Calculations on Ba8NO11Sr4 [C2, no. 5] with B3LYP yield a calculated energy gap between occupied and unoccupied states of 2.558 eV and a largest on-site spin moment of 0.833 μB. With MACE-MPA-0 (machine-learned potential), we obtain for a neutral O vacancy (site 3 of 6) in K2Cu3Se4O12 [P-1] (42-atom cell, from the pure elements) a formation energy of 1.74 eV. With DFT (r2SCAN), we obtain for Hf4N4O [I4/m, no. 87] a density of electronic states g(E) within roughly 0.4 eV on either side of the Fermi level of 0.187 states/eV per atom and an energy relative to the composition-weighted average of Hf4O5 and Hf4N5 in their I4/m forms of -128.6 meV atom⁻¹. Calculations on the point defect Cl_Se in CdSSeZn [Pmn2_1, no. 31] (sublattice concentration 1/8) with hybrid DFT (HSE06) yield a calculated widest band gap in the vicinity of the Fermi level of 2.166 eV and a calculated energy gap between occupied and unoccupied states of 0.000 eV. Experiment gives Cd0.5Zn0.5S0.5Se0.5 (wurtzite, P63mc) a band gap of 2.45 eV (film, 300 K, optical transmission). Calculations on FeMnNi4Pd2 [Pm, no. 6] with AM05 yield a density of electronic states g(E) within roughly 0.4 eV on either side of the Fermi level of 0.859 states/eV per atom, a spin polarization around the Fermi energy of -23.11 % and a largest on-site spin moment of 3.522 μB. Calculations on GeNi9Sb2 [P4/mmm, no. 123] with DFT-LDA (remark: doubtful: it includes the strain energy of another functional's geometry) yield a heat of formation of -0.23 eV/atom. With HSE12, we obtain for a (110) film of AuCa2Pd (ca. 10 Å thick, outermost calcium exchanged for magnesium) (remark: doubtful) a density of electronic states g(E) within roughly 0.2 eV on either side of the Fermi level of 0.331 states/eV per atom. With OFR2, we obtain for U2Fe2Sn [P4/mbm] (remark: doubtful: the average over energy may be far from the value at the Fermi level itself, and can even change the other way) a density of electronic states g(E) within roughly 0.4 eV on either side of the Fermi level of 1.360 states/eV per atom.